LaGeAs in I-4m2 | MACE-MPA-0 (machine-learned potential) | C11 96.13 GPa | C12 57.15 GPa | C13 52.67 GPa | C33 122.3 GPa | C44 0.09 GPa
WMoO6 in Imma, +3% biaxial strain in the (001) plane | r²SCAN | first-shell W bond distance (max.) 1.942 Å | strain perpendicular to the (001) plane -2.439 %
W2MoGe2Si4 in C2/m | GGA-PBEsol | formation energy -0.35 eV/atom
α-quartz SiO2 in P3221, +1.6% biaxial strain in the (0001) plane, other dimensions held | GGA-PBE | strain-induced change in total energy 1.172 meV per atom | average in-plane normal stress (+ tensile, − compressive) 1.216 GPa
CdZnO2 in P3m1 | GGA-PBEsol | lowest zone-centre optic mode frequency (negative when imaginary) 62.03 cm⁻¹
trigonal CdSiMoO6 in P312, +3.6% uniaxial strain along [1-100] | HSE06@PBE | computed lowest direct band-gap energy E_dir 3.882 eV
SnGe3Se2Te2 in Pm | rev-vdW-DF2 | volume per atom 26.7 A^3/atom
tetragonal NaCo2SbO4 in P4/nmm | PBE+U | formation energy -1.51 eV/atom
BiSbI6, two-dimensional structure, +1% uniaxial strain along a shortest lattice vector | HSE | IP 6.86 eV
orthorhombic CsSrBr3 in Pnma, +2% biaxial strain in the (001) plane | GGA-PBE (remark: doubtful) | m_h* (harmonic average over directions) 4.180 m0
cubic Cu2O in Pn-3m | LDA | m_h* (harmonic average over directions) 0.351 m0; vs expt.: hole mass 0.575 m_e (cuprite, time-resolved cyclotron resonance)
tetragonal HfGeZr2S8 in P-42m | PBE0@PBE | computed lowest direct band-gap energy E_dir 2.642 eV